Calculated properties

Within rev-vdW-DF2, tetragonal YPd₅Al₄ (P4/mmm, #123) (remark: doubtful: it includes the strain energy of another functional's geometry) is found to have an energy of formation of -0.9 eV/atom.

cubic ZrCo₇ (Fm-3m, #225) was studied in PBEsol, where its energy of formation equals 0.0 eV/atom.

MgHg4Zn3Te8 (P3m1) was studied in PBEsol, where its energy of formation equals -0.3 eV/atom.

hexagonal Ti₃VAl₂N₂ (P-6m2, #187) was studied in r2SCAN, where its energy of formation equals -1.2 eV/atom.

cubic MnIr₂Ga (Fm-3m, #225) was studied in MS-PBEl, where its energy of formation equals -0.4 eV/atom.

monoclinic WMo₃N₄ (C2/m, #12) was studied in SevenNet-0 (machine-learned potential), where its energy of formation equals -0.4 eV/atom.

Within HSE06, cubic Cu₃AsSe₄ (P-43m, #215) (remark: doubtful: it includes the strain energy of another functional's geometry) is found to have an energy of formation of -0.2 eV/atom. As measured, Cu3AsSe4 (I-42m) has a formation enthalpy of -146.3 kJ/mol, or -0.1895 eV/atom (powder, 298 K, EMF).

Ta3NiO8 (Cm) was studied in PBEsol, where its energy of formation equals -2.4 eV/atom.

Within AM05, orthorhombic BaCa₂Sn₄ (Immm, #71) is found to have an energy of formation of -0.6 eV/atom.

Within PBEsol, trigonal Ni₂AuSn₂ (P3m1, #156) is found to have an energy of formation of -0.3 eV/atom.

monoclinic C₂N₄O₄S₃ (C2/c, #15) was studied in mBEEF (remark: doubtful: it includes the strain energy of another functional's geometry), where its energy of formation equals 0.2 eV/atom.

Within PBEsol, orthorhombic Hf₂WC₂N (Imm2, #44) is found to have an energy of formation of -0.9 eV/atom.

Within mBEEF, Ca4Ag3Ge (R-3m) (remark: doubtful: it includes the strain energy of another functional's geometry) is found to have an energy of formation of -0.4 eV/atom.

orthorhombic Fe₅Pt₄Ni (Pmmm, #47) was studied in r²SCAN+rVV10, where its energy of formation equals -0.3 eV/atom.

tetragonal Al₄TaC₅ (I4/m, #87) was studied in LDA (remark: doubtful: it includes the strain energy of another functional's geometry), where its energy of formation equals 0.2 eV/atom.

tetragonal Ti₂TaOs (P4/mmm, #123) was studied in WC (remark: doubtful: it includes the strain energy of another functional's geometry), where its energy of formation equals -0.3 eV/atom.

ScYAl2O6 (P-3m1) was studied in LAK, where its energy of formation equals -3.6 eV/atom.

Within PET-OMat-S (machine-learned potential), GdNiIn2 (Cmcm) is found to have an energy of formation of -0.5 eV/atom.

Within BLYP+D3, SrCaSe4 (P4/nbm) (remark: doubtful: it includes the strain energy of another functional's geometry) is found to have an energy of formation of -1.5 eV/atom.

trigonal Pd₃WSSe₄ (P3m1, #156) was studied in rev-vdW-DF2, where its energy of formation equals 0.0 eV/atom.

HfZr3O8 (P1) was studied in AM05 (remark: doubtful: it includes the strain energy of another functional's geometry), where its energy of formation equals -3.4 eV/atom.

Within PBEsol, orthorhombic Mo₃SiC (Cmcm, #63) is found to have an energy of formation of -0.3 eV/atom.

orthorhombic Au₄Hg₃ (Immm, #71) was studied in HSE06 (remark: doubtful: it relaxed to a cell whose proportions differ from the given one's by over 8%), where its energy of formation equals 0.0 eV/atom.

Within PBEsol, orthorhombic Zn₅CdSnO₈ (Immm, #71) is found to have an energy of formation of -1.4 eV/atom.